Calculated properties

crystal & space group & case & theory & remark & result & observed \\
\hline
hexagonal TaNb$_{2}$C$_{3}$ & P-6m2 & - & PET-OMAD-S (machine-learned potential) & - & elastic constant C44 75.87 GPa & - \\
trigonal In$_{2}$AlSb$_{3}$ & P3m1 & - & DFT (PBEsol) & - & elastic constant C44 20.37 GPa; Poisson's ratio (Hill average) 0.287; Vickers hardness (empirical estimate) 3.468 GPa; longitudinal speed of sound in a polycrystal 3.823 km/s; transverse speed of sound in a polycrystal 2.091 km/s; elastic Debye temperature 216.9 K & - \\
tetragonal CsBaClI$_{2}$ & P4/mmm & - & MACE-MPA-0 (machine-learned potential) & - & elastic constant C44 2.40 GPa & - \\
rhombohedral YSc$_{2}$InN$_{4}$ & R3m & - & PET-MAD-S 1.6 (machine-learned potential) & - & elastic constant C44 102.9 GPa & - \\
tetragonal Zn$_{4}$SnSiO$_{8}$ & I-4 & - & rigid-ion Morse (force field) & - & elastic constant C44 48.90 GPa; Poisson's ratio (Hill average) 0.375; longitudinal speed of sound in a polycrystal 5.668 km/s; transverse speed of sound in a polycrystal 2.537 km/s; elastic Debye temperature 368.4 K & - \\
rock salt zirconium nitride & Fm-3m & - & DFT (PBE) & - & elastic constant C44 123.1 GPa; Poisson's ratio (Hill average) 0.245; longitudinal speed of sound in a polycrystal 7.956 km/s; transverse speed of sound in a polycrystal 4.622 km/s; elastic Debye temperature 666.2 K & C44 = 138 GPa (295 K, neutron scattering), Poisson's ratio = 0.25, Debye temperature = 515 K (calorimetric, heat capacity) \\
hexagonal MnFeP & P-62m & - & PET-OMat-S (machine-learned potential) & - & elastic constant C44 113.4 GPa; Poisson's ratio (Hill average) 0.266; longitudinal speed of sound in a polycrystal 6.728 km/s; transverse speed of sound in a polycrystal 3.799 km/s; elastic Debye temperature 560.4 K & - \\
InGa3Se4 & P3m1 & - & SevenNet-0+D3(BJ) (machine-learned potential) & - & elastic constant C44 8.23 GPa; Poisson's ratio (Hill average) 0.288 & - \\
EuSnO2S & P4/mmm & - & MACE-MPA-0 (machine-learned potential) & - & elastic constant C44 30.85 GPa; Poisson's ratio (Hill average) 0.261; longitudinal speed of sound in a polycrystal 4.994 km/s; transverse speed of sound in a polycrystal 2.839 km/s; elastic Debye temperature 363.9 K & - \\
In2GaN3 & P3m1 & - & MACE-MPA-0 (machine-learned potential) & - & elastic constant C44 52.61 GPa; Poisson's ratio (Hill average) 0.290; Vickers hardness (empirical estimate) 8.977 GPa; longitudinal speed of sound in a polycrystal 5.586 km/s; transverse speed of sound in a polycrystal 3.039 km/s; elastic Debye temperature 412.2 K & - \\
InFe3O6 & R3 & - & PET-OMat-S (machine-learned potential) & - & elastic constant C44 65.28 GPa; Poisson's ratio (Hill average) 0.323; longitudinal speed of sound in a polycrystal 6.862 km/s; transverse speed of sound in a polycrystal 3.511 km/s; elastic Debye temperature 523.2 K & - \\
NaCl-type indium arsenide & - & - & revPBE+D3(BJ) & - & elastic constant C44 18.02 GPa; Poisson's ratio (Hill average) 0.310; longitudinal speed of sound in a polycrystal 4.061 km/s; transverse speed of sound in a polycrystal 2.130 km/s; elastic Debye temperature 252.1 K & InAs (F-43m): Poisson's ratio = 0.3, longitudinal speed of sound = 4.28 km/s, transverse speed of sound = 2.35 km/s; InAs (cubic, F-43m): Debye temperature = 248 K (300 K) \\
trigonal In$_{2}$Ga$_{3}$AlN$_{6}$ & P3m1 & - & PET-MAD-S 1.6 (machine-learned potential) & - & elastic constant C44 69.06 GPa & - \\
trigonal SnCd$_{5}$O$_{6}$ & P31m & - & MACE-MPA-0 (machine-learned potential) & - & elastic constant C44 14.33 GPa & - \\
4H-germanium & P6$_{3}$/mmc & started as P63/mmc & DFT (PBE) & doubtful & elastic constant C44 34.72 GPa; Poisson's ratio (Hill average) 0.222; Vickers hardness (empirical estimate) 6.070 GPa; longitudinal speed of sound in a polycrystal 4.748 km/s; transverse speed of sound in a polycrystal 2.837 km/s; elastic Debye temperature 323.4 K & Ge (Fd-3m): longitudinal speed of sound = 5.41 km/s, transverse speed of sound = 3.1 km/s (293 K); Ge (diamond cubic, Fd-3m): Poisson's ratio = 0.278 (125 to 375 K); Ge (diamond structure, Fd-3m): Debye temperature = 370 K (approximate value); Ge (diamond, Fd-3m): Vickers hardness = 780 kgf/mm², or 7.65 GPa \\
CuAu-ordered InGaSb2 & P-4m2 & - & DFT (r2SCAN) & - & elastic constant C44 33.45 GPa; Poisson's ratio (Hill average) 0.264; Vickers hardness (empirical estimate) 3.949 GPa; longitudinal speed of sound in a polycrystal 3.833 km/s; transverse speed of sound in a polycrystal 2.171 km/s; elastic Debye temperature 226.3 K & - \\